* tetragonal MgZr$_{2}$Ag (P4mm, #99): DFT-r2SCAN mean atomic volume 21.2 A^3/atom
* tetragonal LaRhAg$_{2}$ (I4/mmm, #139): DFT-r2SCAN mean atomic volume 19.9 A^3/atom
* PbMoF5 (C2/c): r2SCAN+U mean atomic volume 17.7 A^3/atom
* rhombohedral Cs$_{2}$CaPd$_{3}$F$_{12}$ (R$\bar{3}$m, #166): DFT-r2SCAN mean atomic volume 18.0 A^3/atom
* ScSn2 (Cmmm): DFT-r2SCAN mean atomic volume 23.8 A^3/atom
* orthorhombic LaRuAl (Pnma, #62): DFT-r2SCAN mean atomic volume 20.6 A^3/atom
* triclinic C$_{24}$H$_{16}$F$_{4}$I$_{2}$N$_{2}$ (P$\bar{1}$, #2): r2SCAN+rVV10 mean atomic volume 11.0 A^3/atom [experiment: volume = 11.66 Å³/atom (173 K, diffraction)]
* SrZn11Al (C2/m): DFT-r2SCAN mean atomic volume 16.0 A^3/atom